Calculated properties

| crystal | space group | case | method | remark | result | experiment |
|---|---|---|---|---|---|---|
| Pd-Ni-Au-Sn compound PdNiAu2Sn4 | P-3m1 | +2.4% equibiaxial strain in (0001), other strain components zero | MACE-MPA-0 (machine-learned potential) | - | total energy per atom referenced to zero strain 13.28 meV atom⁻¹; ⟨σ∥⟩ (tension positive) 3.908 GPa | - |
| Ge2SSe | - | sheet, -2% biaxial strain in its plane | DFT-PBE | - | hole effective mass (harmonic mean over directions) 0.115 m_e | - |
| Ta-V-Re compound TaVRe | Imma | - | PET-MAD-S 1.6 (machine-learned potential) | - | V/N 15.6 Å^3/atom | - |
| VNbSe4 (vanadium niobium selenide) | P-6m2 | (0001) plane strained biaxially by -1.6% | DFT (LDA) | - | DOS near EF (about ±0.2 eV) 0.810 states/eV per atom; electron spin polarization in an energy window around EF -12.90 %; largest local magnetic moment (spin contribution) 0.622 μ_B | - |
| AuTlTe2 (gold thallium telluride) | I-4m2 | (001) plane strained biaxially by -1.5% | DFT-PBEsol | - | average band velocity magnitude at EF 6.643 10⁵ m/s; total energy per atom referenced to zero strain 1.790 meV atom⁻¹; ⟨σ∥⟩ (tension positive) -0.644 GPa | - |
| HgZn3S4 (mercury zinc sulfide) | P3m1 | - | PBE0@PBE | - | calculated minimum direct band gap 2.663 eV | - |
| LaFeO2S | P4/mmm | - | SevenNet-l3i5 (machine-learned potential) | - | elastic stiffness c44 21.48 GPa; Hill-averaged Poisson ratio 0.312; isotropic aggregate VP 5.338 km s⁻¹; polycrystalline transverse sound velocity 2.792 km s⁻¹; elastic-constant Debye temperature TD 379.1 K | - |
| TaNb3C4 (tantalum niobium carbide) | Pmm2 | (100) plane strained biaxially by +3.6% | DFT-r2SCAN | - | DOS near EF (about ±0.4 eV) 0.224 states/eV per atom | - |
| SrRuO3 | I4/mcm | +0.5% biaxial strain in the (110) plane | DFT-r2SCAN | - | calculated band-gap energy 0.00 eV | unstrained SrRuO3 (Pnma): band gap = 0 eV (a metal, no gap) |
| HfWN2 (hafnium tungsten nitride) | P-6 | (0001) plane strained biaxially by +2.4% | DFT-r2SCAN | - | DOS near EF (about ±0.4 eV) 0.162 states/eV per atom | - |
| orthorhombic PbF2 | - | (001) plane strained biaxially by +3.6% | PBE0@PBE | - | calculated minimum direct band gap 6.565 eV | unstrained PbF2 (cubic, Fm-3m): band gap = 5.0 eV |
| Ir2Cu | I4/mcm | on the lattice of Co2Cu | DFT (LDA) | - | DOS near EF (about ±0.2 eV) 1.246 states/eV per atom | - |
| Al4In2PAs5 | P3m1 | sheared by +3.6% between the [1-100] and [11-20] axes | PET-OMat-S (machine-learned potential) | - | total energy per atom referenced to zero strain 1.850 meV atom⁻¹; tangential stress 0.804 GPa | - |
| TiSc4N4P | Cm | - | MACE-MPA-0 (machine-learned potential) | - | lowest q = 0 optical phonon frequency ν_opt (minus sign if imaginary) 107.5 cm-1 | - |
| α-PbCsCl3 | - | - | DFT-PBE | - | calculated band-gap energy 2.20 eV | - |
| TiWGe (titanium tungsten germanide) | P-62m | at 3 GPa | DFT-PBE | - | V/N 15.7 Å^3/atom | - |
| Ti-W-Ru compound TiWRu2 | P4/mmm | - | MACE-MPA-0 (machine-learned potential) | - | bulk modulus B 279 GPa | - |
| CdIn2S4 (cadmium indium sulfide) | I-4 | - | vdW-DF-cx | - | V/N 25.0 Å^3/atom | CdIn2S4 (Fd-3m): volume = 22.48 Å³/atom (diffraction) |
| InGaAlP3 | Cm | - | DFT-PBEsol | doubtful | average electron effective mass 0.35 m_e | - |
| In3ScBi2Sb2Te12 | - | ultrathin sheet | DFT-PBE | - | a-axis length 8.657 Å; unit cell dimension b 14.97 Å; mean nearest-neighbour (NN) spacing 2.963 Å; out-of-plane distance between the outermost atoms 7.316 Å; minimum distance from In to its nearest neighbors 2.909 Å; longest In–neighbour distance in the first coordination sphere 3.280 Å | - |
| CoPdOSe | R3m | under uniaxial strain of -0.75% in the [0001] direction | CHGNet 0.3.0 (machine-learned potential) | - | V/N 14.8 Å^3/atom | - |
| Co-Ni-Cu-Ag compound Co3NiCu3Ag | P-6m2 | - | PET-OMat-S (machine-learned potential) | - | Hill-averaged shear modulus GH 58.36 GPa; VRH-averaged elastic modulus E 155.3 GPa; elastic stiffness c11 243.5 GPa; elastic stiffness c12 121.6 GPa; elastic stiffness c13 93.50 GPa; elastic stiffness c33 269.1 GPa | - |
| Sn3SSe5 | - | ultrathin sheet, in-plane strain: +1%, biaxial | revPBE | doubtful | E_vac − E_VBM 5.91 eV | - |
| CdZnTe2 | R-3m | - | DFT-PBEsol | - | ΔEf -0.20 eV atom⁻¹ | - |